First-principles data

We ran DFT (PBEsol) on orthorhombic Be2Cd2STe3 (space group Pmm2, no. 25) and found that its B0 is 55 GPa.
We ran mBEEF on GeSiC2 (space group R3m) and found that its volume per atom is 11.4 A^3/atom.
We ran r2SCAN meta-GGA on cubic Ba2RhNbO6 (space group Fm-3m, no. 225) and found that its isotropic shear modulus μ (Hill approximation) is 97.84 GPa, its isotropic Young's modulus in the Voigt–Reuss–Hill (VRH) scheme is 247.6 GPa, its single-crystal elastic constant C11 is 330.6 GPa, its single-crystal elastic constant C12 is 98.15 GPa and its single-crystal elastic constant C44 is 87.18 GPa.
We ran DFT (PBEsol) on Cd3Hg3Se5Te (space group P3m1) (-1% biaxial strain in the (10-10) plane) (remark: without LO-TO splitting) and found that its maximum zone-center phonon frequency (no LO-TO splitting) is 189 cm⁻¹.
When orthorhombic Sc2InN3 (space group Immm, no. 71) (at 15 GPa) is calculated with BEEF-vdW (remark: without LO-TO splitting), the maximum zone-center phonon frequency (no LO-TO splitting) is 587 cm⁻¹.
We ran MACE-MPA-0 (machine-learned potential) on trigonal Nb4V2Mo3 (space group P-3m1, no. 164) and found that its lowest optical-branch frequency at the BZ center (negative for an imaginary mode) is 120.9 cm⁻¹.
When fergusonite LuNbO4 is calculated with DFT (PBEsol), the lowest optical-branch frequency at the BZ center (negative for an imaginary mode) is 110.5 cm⁻¹, the κl,avg (300 K) is 4.780 W/(m·K) and the mean κ_lat of the monoisotopic crystal at room temperature is 4.781 W/(m·K).
We ran DFT (PBEsol) on LiNbO3-type LiTaO3 (+3% uniaxial strain along [0001], other dimensions held) and found that its calculated Eg is 3.69 eV. In experiments on unstrained LiTaO3 (R3c), the optical gap is 4.64 eV (single crystal, optical absorption).
We ran DFT (PBEsol) on rhombohedral Fe3Mo3Pt2 (space group R32, no. 155) and found that its lowest optical-branch frequency at the BZ center (negative for an imaginary mode) is 69.70 cm⁻¹.
When Zn2HgSTe2 (space group Imm2) is calculated with HISS, the electron band mass is 0.12 m0.
When tetragonal Cu3GeS4 (space group I-42m, no. 121) is calculated with r2SCAN meta-GGA, the volume per atom is 18.0 A^3/atom. Experimentally, Cu3GeS4 (C2/c) has a volume of 28.57 Å³/atom (296 K, diffraction).
When monoclinic In2Al2N3As (space group C2, no. 5) (on the lattice of In2Al2N3P) is calculated with mBJ, the calculated Eg is 0.98 eV.
We ran r2SCAN meta-GGA on triclinic CsSnTe3 (space group P-1, no. 2) and found that its B0 is 11 GPa.
We ran MACE-MPA-0 (machine-learned potential) on NiAs-type MgSe (+3% biaxial strain in the (0001) plane, other dimensions held) and found that its total energy per atom referenced to zero strain is 17.12 meV per atom and its average in-plane stress (tensile positive) is 4.079 GPa.
When Pd2PtSn4 (space group C2/m) is calculated with AM05, the mean density of states in a window of roughly ±0.4 eV centred on EF is 0.362 states/eV per atom.
When tetragonal SnZrSe4 (space group I-4, no. 82) is calculated with r2SCAN meta-GGA, the volume per atom is 33.0 A^3/atom.